Calculated properties

| compound | space group | functional | remark | magnetic moment [μB per atom] | experimental value |
|---|---|---|---|---|---|
| La5Si3 | I4/mcm | optB88-vdW | - | 0.00 | - |
| chromium tetraphosphide | C2/c | DFT (PBEsol) | - | 0.00 | - |
| tongbaite (chrome carbide) | - | r2SCAN+rVV10 | in its own antiferromagnetic order | 0.00 | - |
| orthorhombic samarium chromite | - | r2SCAN+rVV10 | in its own antiferromagnetic order; 4f moments left out | 0.00 | - |
| hexagonal niobium disilicide | - | revPBE | - | 0.00 | - |
| 1T-VSe2 | P-3m1 | SCAN | - | 0.36 | - |
| bcc tantalum metal | - | rev-vdW-DF2 | - | 0.00 | - |
| Nb5Ge3 | I4/mcm | AM05 | - | 0.00 | - |
| lawrencite (FeCl2) | R-3m | PBE0 | in its own antiferromagnetic order | 0.00 | saturation moment per atom = 1.467 μB (single crystal, in a saturating field, 4.2 K, saturation magnetisation above the metamagnetic transition) |
| rock-salt europium(II) telluride | - | PBE+D3 | - | 3.50 | - |
| molybdenum | - | rev-vdW-DF2 | - | 0.00 | - |
| Cu12Sb4S13 tetrahedrite | - | DFT (PBEsol) | - | 0.00 | - |
| TiB | Pnma | DFT-LDA | - | 0.00 | - |
| MoCeO4Cl | Pc | r2SCAN+U | - | 0.14 | - |
| alpha-chromic oxide | - | B3LYP | in its own antiferromagnetic order | 0.00 | - |
| BaFe2Se3 | Pnma | DFT (PBE) | in its own antiferromagnetic order | 0.00 | - |